DFT results

According to LDA, Al1 Pd1 Sc1 Zn1 (#216) (remark: doubtful: it includes the strain energy of another functional's geometry) has a formation energy of -0.69 eV per atom.

At the PBE0@PBE level, Ag1 Br4 Sb1 (#10) shows a calculated smallest direct gap of 3.406 eV.

According to rev-vdW-DF2, Bi2TeI (R-3m) (under -1.6% of biaxial strain in the (0001) plane (on the ordered crystal's own axes)) has a lattice constant a of 4.349 Å and a lattice constant c of 54.89 Å. Experimentally, unstrained Bi2TeI (R-3m) has a = 4.38 Å (XRD).

At the PBE level, a thin film exposing the (111) face of Ni3 Pd1 (about 8 Å thick, with Au for the outermost Ni) shows a work function of 5.29 eV.

At the PBE level, Ge2 Si2 Ti1 Zr1 (#22) shows a volume of 16.4 Å³ per atom.

According to r2SCAN, the (11-20) surface plane of Bi2 O6 Sr1 (#162) (11.1 Å film) has an ionization energy of 7.25 eV.

At the PBE level, the (101) surface plane of tetragonal WSi2 (#139) (11.9 Å film) shows a density of states within about 0.2 eV of the Fermi level of 0.418 states/eV per atom.

According to MACE-MPA-0+D3(BJ) (machine-learned potential), Hf1 Te5 (#63) has a volume of 32.4 Å³ per atom. Measurements on Hf1 Te5 (Cmcm) find a volume of 32.95 Å³/atom (diffraction).

According to PBEsol, Ge3SiC (R3m) has a lattice constant a of 3.684 Å and a lattice constant c of 45.72 Å.

According to PBE, the (100) surface plane of D022 NbPd3 (#139) (5.8 Å film) (remark: doubtful: it includes the strain energy of another functional's geometry) has a surface energy of 2.06 J/m².

According to PBE, the (10-10) surface plane of WZ AlAs (10.5 Å film) has an ionization energy of 5.34 eV. In the lab, AlAs (F-43m) shows an ionisation energy of 6 eV.

At the PBEsol level, the (100) surface of K2MgCl4 (I4/mmm) (12.3 Å film) shows an electron affinity of 1.80 eV.

At the r2SCAN level, Mg3ZnO4 (R-3m) shows a calculated smallest direct gap of 4.143 eV.

At the optB88-vdW level, Sb2 Se2 Sn1 Te2 (#8) shows a volume of 31.7 Å³ per atom.

According to HSE06@PBE, the (010) surface plane of ordered In0.2Ga0.8P (#8) (5.8 Å film) has a calculated smallest direct gap of 1.555 eV.

At the TPSS level, ZrAsP (Pmc21) (remark: doubtful: it includes the strain energy of another functional's geometry) shows a formation energy of -0.96 eV per atom.